At the DFT-r2SCAN level, ZnCdBi4O12 (space group Pm) (+0.8% biaxial strain in the (100) plane) (remark: doubtful: the gap is so narrow that the bands may be crossed or inverted) shows a calculated bandgap of 0.11 eV.
According to HSE06@PBE, ZnSnO₂ (space group P4mm) has a calculated bandgap of 2.23 eV.
According to GW (G0W0@PBE), hexagonal GaN (+0.75% (0001) biaxial strain) has a calculated bandgap of 3.02 eV. Experimentally, unstrained GaN (wurtzite, P63mc) has a band gap of 3.5 eV.
At the revPBE level, Cr2PtSe2Te4 (space group P3m1) (+3% biaxial strain in the (0001) plane) shows a calculated bandgap of 0.00 eV.
At the DFT-HSE06 level, MgSeO₄ (space group Cmcm) shows a calculated bandgap of 5.18 eV.
According to PBE0@PBE, SrBaHf₂O₆ (space group P4/mmm) (+0.8% (110) biaxial strain) has a calculated bandgap of 6.01 eV.
At the DFT-PBE level, MgZn₂O₃ (space group P6₃mc) shows a calculated bandgap of 1.41 eV. Measurements on MgZn2O3 (alloy, P63mc) find a band gap of 3.99 eV (film, optical transmission).
According to DFT (LDA), GeSc2Te4 (space group I-4m2) has a calculated bandgap of 0.00 eV.
According to DFT (LDA), MgCdAlGa₃S₈ (space group R3m) has a calculated bandgap of 1.39 eV.
At the optB86b-vdW level, Hf₂GeSiO₈ (space group Cmm2) shows a calculated bandgap of 2.63 eV.
According to GW (G0W0@PBE), HfTiO₄ (space group P4̄m2) (P = 12 GPa) has a calculated bandgap of 4.05 eV. In the lab, HfTiO4 (orthorhombic, Pbcn) shows an optical gap of 3.42 eV (film, as deposited, indirect allowed transition, XPS Hf:Ti 0.48:0.52, optical absorption).
According to DFT-PBE, HfZrGe₂O₈ (space group I4̄) (+3% (001) biaxial strain) has a calculated bandgap of 3.45 eV.